With PBE, we obtain for alpha-Al2O3 a formation energy of -3.00 eV/atom. In experiments on it, the formation enthalpy is -1675.7 kJ/mol (rhombohedral, 298 K).

With MACE-MPA-0 (machine-learned potential), we obtain for La4AsN3 (Pm-3m) a formation energy of -1.12 eV/atom.

With rev-vdW-DF2, we obtain for Sn3V2O8 (C2) a formation energy of -2.05 eV/atom.

Calculations on orthorhombic FeB4 with LDA (remark: doubtful: it includes the strain energy of another functional's geometry) yield a formation energy of -0.25 eV/atom.

Calculations on Mg2HfSiAs4 (I-4) with PBEsol yield a formation energy of -0.32 eV/atom.

Calculations on zinc-blende CdS (F-43m) with PBE yield a formation energy of -0.66 eV/atom. Experimentally, CdS (F-43m) has a formation enthalpy of -148 kJ/mol (give or take 0.022, at 298 K, by oxide melt solution calorimetry).

With PET-MAD-S 1.6 (machine-learned potential), we obtain for epsilon-Ag3Sn (Pmmn) a formation energy of 0.03 eV/atom. Experimentally, it has a formation enthalpy of -16.7 kJ/mol (ε, 298 K, nominal composition Ag0.744Sn0.256, tin solution calorimetry).

With r2SCAN+rVV10, we obtain for ordered AlAs0.875Sb0.125 (C2) (remark: doubtful: it includes the strain energy of another functional's geometry) a formation energy of -0.55 eV/atom.

Calculations on ordered CoGe0.5Si0.5 (P21) with SevenNet-0 (machine-learned potential) yield a formation energy of -0.41 eV/atom.

With LDA, we obtain for CdHg2Zn2Te5 (Cm) a formation energy of -0.28 eV/atom.

With PW91, we obtain for RbAsO2 (Pbcm) (remark: doubtful: it includes the strain energy of another functional's geometry) a formation energy of -1.51 eV/atom.

Calculations on WTiO4 (Pmn21) with PBEsol yield a formation energy of -2.53 eV/atom.

With PET-MAD-S 1.6 (machine-learned potential), we obtain for Y4As2Se3 (P-6m2) a formation energy of -1.68 eV/atom.

With PBEsol, we obtain for Hf2ZrTa3N6 (P3m1) a formation energy of -1.54 eV/atom.

With rev-vdW-DF2, we obtain for AsI3 (R-3) (remark: doubtful: it includes the strain energy of another functional's geometry) a formation energy of -0.51 eV/atom. Experiment gives it a formation enthalpy of -58.2 kJ/mol (D0_5, trigonal, 298 K).

Calculations on 3R-MoS2 with PBE (remark: doubtful: it includes the strain energy of another functional's geometry) yield a formation energy of -0.88 eV/atom. Measurements on MoS2 (molybdenite, C7, P63/mmc) find a formation enthalpy of -276.1 kJ/mol, or -0.9539 eV/atom (298.15 K).